Calculations on TaNb2N3 [R32] with PET-OMAD-S (machine-learned potential) yield a K0 of 302 GPa. Calculations on Si2Ge3C [Imm2] with MACE-MPA-0 (machine-learned potential) yield a lowest zone-center optical phonon frequency (negative if imaginary) of 100.7 cm^-1. Calculations on hcp Ag [P63/mmc] with PBEsol+SOC yield a mean density of states in a window of roughly ±0.4 eV centred on EF of 0.296 states/eV per atom. Calculations on GaAl2P2As [P3m1] with TASK yield a calculated Eg (direct) of 2.689 eV. With GGA-PBEsol, we obtain for Zr3Ga [Pm-3m] a mean density of states in a window of roughly ±0.2 eV centred on EF of 0.695 states/eV per atom, an average Fermi velocity of 3.732 10⁵ m/s, an intraband plasma frequency ωp (isotropic average) of 4.086 eV and a ⟨ρλ⟩ (orientational average) of 13.75 10⁻¹⁶ Ω m². With SCAN+rVV10, we obtain for Pb2CdSnSe4 [R3m] (-0.8% uniaxial strain along [0001]) an elastic strain energy of 0.457 meV/atom and a uniaxial stress (+ tensile, − compressive) of -0.412 GPa. Calculations on Cd4S3Te [Cm] (-1.5% uniaxial strain along [100]) with HSEsol+SOC yield a calculated bandgap of 1.18 eV. Calculations on Sr2AsCl [R-3m] (+2% biaxial strain in the (0001) plane) with DFT-LDA yield a calculated Eg (direct) of 1.281 eV. In experiments on Tl2WO4 (phase not stated), the formation enthalpy is -1159 kJ/mol (298 K). With r2SCAN meta-GGA, we obtain for Tl2WO4 [I-42m] an E_form of -1.68 eV atom⁻¹. Calculations on KBiO2 [C2/c] (+1% biaxial strain parallel to (010)) with B1WC yield a calculated bandgap of 2.77 eV. Calculations on Zr3NiAgCuAl3 [P-6] with SCAN yield a mean density of states in a window of roughly ±0.2 eV centred on EF of 0.469 states/eV per atom. As measured, unstrained Pd2Al3 (δ, P-3m1) has a = 4.227, c = 5.167 Å. As measured, unstrained Pd2Al3 (P-3m1) has a density of 6.132 g/cm³ (X-ray). Calculations on delta-Pd2Al3 (+1% biaxial strain parallel to (11-20)) with r2SCAN meta-GGA yield a lattice parameter a of 4.234 angstrom, a lattice parameter c of 5.227 angstrom, a mass per unit volume of 6.066 g/cm^3, a mean nearest-neighbor separation of 2.553 angstrom, a shortest center-to-vertex distance in the Pd coordination polyhedron of 2.551 angstrom and a maximum distance from Pd to its first-shell neighbors of 2.958 angstrom. Calculations on ordered Sr0.5Ca1.5GeO4 [Pm] with HSE06 hybrid DFT yield a V/N of 12.2 Å^3/atom. Calculations on Ga2BAs3 [I-4m2] (-1.5% biaxial strain in the (001) plane) with PET-MAD-S 1.6+D3(BJ) (machine-learned potential) yield an elastic strain energy of 4.468 meV/atom and an average in-plane stress (tensile positive) of -2.557 GPa. Calculations on Sr2AlTaO6 [C2/m] with OFR2 yield a V/N of 11.8 Å^3/atom. With DFT-LDA, we obtain for NaRhSe2 [R-3m] an electron effective mass m* of 0.24 m0. Calculations on Ti2PtN [R-3m] (with the lattice vectors of Ti2RhN) with HSE06 hybrid DFT yield a calculated bandgap of 0.00 eV. Calculations on MgAl2TiO6 [R3] (-3.6% uniaxial strain along [0001]) with r2SCAN meta-GGA yield a calculated bandgap of 3.75 eV. Calculations on LaScAl2 [Fm-3m] with DFT-LDA yield a V/N of 22.1 Å^3/atom. In experiments on MgTe (F-43m) at ambient pressure, the band gap is 3.6 eV. Calculations on MgTe [Fm-3m] (at 1 GPa) with GW (G0W0 from r2SCAN) yield a calculated Eg (direct) of 3.511 eV. Calculations on HfAlC2 [P4/mmm] with HSE06 hybrid DFT yield a calculated bandgap of 0.00 eV. With PBEsol+D3(BJ)+U, we obtain for RbCa3ZnPAs2 [Pmm2] an electron effective mass m* of 0.27 m0. With PET-MAD-S 1.6+D3(BJ) (machine-learned potential), we obtain for GaAlSe3 [Cc] an E_form of -0.85 eV atom⁻¹. With HSE06 hybrid DFT, we obtain for ScInSe2 [P63/mmc] (+2% biaxial strain in (0001), no Poisson relaxation) a calculated bandgap of 0.64 eV.